Calculated properties

Within HISS, ScNbO4 [C2/m] (on the lattice of AlNbO4) is found to have a calculated lowest direct band-gap energy E$_{dir}$ of 6.505 eV. Measurements on unstrained ScNbO4 (monoclinic wolframite-type, P2/c) find a band gap of 4.8 eV (powder, UV-vis diffuse reflectance).
Within TM, BaLaNO [R3m] (+0.5% biaxial strain in the (10-10) plane) is found to have a calculated lowest direct band-gap energy E$_{dir}$ of 0.904 eV.
Within HISS, monoclinic In$_{3}$AlP$_{3}$Sb [Cm, monoclinic] is found to have a calculated lowest direct band-gap energy E$_{dir}$ of 1.177 eV.
Within hybrid DFT (HSE06), tetragonal LiYS$_{2}$ [I4$_{1}$/amd, tetragonal] (biaxial ε$_{∥}$ = +0.8%, (001) plane) is found to have a calculated lowest direct band-gap energy E$_{dir}$ of 2.944 eV.
Within rVV10, CsLaTe2 [R3m] (+2.4% uniaxial strain along [11-20], other dimensions held) is found to have a calculated lowest direct band-gap energy E$_{dir}$ of 2.031 eV.
rhombohedral LiRhSe$_{2}$ [R$\bar{3}$m, rhombohedral] was studied in DFT (PBEsol), where its calculated lowest direct band-gap energy E$_{dir}$ equals 0.678 eV.
KCuCl2 [R-3m] (+2% biaxial strain in the (0001) plane, other dimensions held) was studied in hybrid DFT (HSE06), where its calculated lowest direct band-gap energy E$_{dir}$ equals 5.019 eV.
Within DFT-LDA, monoclinic Ba$_{4}$Tl$_{3}$InBi$_{4}$ [Cm, monoclinic] is found to have a calculated lowest direct band-gap energy E$_{dir}$ of 0.858 eV.
wolframite-type indium vanadate [P2/c, monoclinic] (under an applied pressure of 3 GPa) was studied in LAK, where its calculated lowest direct band-gap energy E$_{dir}$ equals 2.136 eV.
Cu2SnTe3 [Imm2] (+1% biaxial strain in the (010) plane) was studied in HSE12s (remark: doubtful), where its calculated lowest direct band-gap energy E$_{dir}$ equals 0.378 eV.
Within hybrid DFT (HSE06), monoclinic CdHgZn$_{2}$Se$_{4}$ [Cm, monoclinic] (+2% [100] uniaxial strain, lateral dimensions fixed) is found to have a calculated lowest direct band-gap energy E$_{dir}$ of 1.197 eV, an energy difference ΔE with respect to the unstrained lattice of 2.790 meV per atom and an applied uniaxial stress (σ > 0 for tension) of 1.691 GPa.
ZnTiO3 [P-1] (+1% biaxial strain in the (001) plane) was studied in HSEsol, where its calculated lowest direct band-gap energy E$_{dir}$ equals 4.937 eV. Measurements on unstrained ZnTiO3 (R-3) find a band gap of 3.06 eV.
Within ωB97X, monoclinic Sn$_{2}$Si$_{3}$Ge$_{3}$ [Pm, monoclinic] (uniaxial [001] strain of +2%) is found to have a calculated lowest direct band-gap energy E$_{dir}$ of 4.834 eV.
Within DFT-LDA, HfGeO4 [Pmmm] is found to have a calculated lowest direct band-gap energy E$_{dir}$ of 1.310 eV.
tetragonal lithium peroxide (LiO) [P4$_{2}$/mnm, tetragonal] (biaxial ε$_{∥}$ = -2%, (001) plane) was studied in hybrid DFT (HSE06), where its calculated lowest direct band-gap energy E$_{dir}$ equals 5.922 eV. In the lab, unstrained LiO (P63/mmc) shows an optical gap of 3.0 eV (powder, 295 K, UV/Vis diffuse reflectance).
Within DSH, rhombohedral MgCdZn$_{2}$Se$_{4}$ [R3m, rhombohedral] (at the lattice parameters of MgCdZn$_{2}$S$_{4}$) is found to have a calculated lowest direct band-gap energy E$_{dir}$ of 3.147 eV.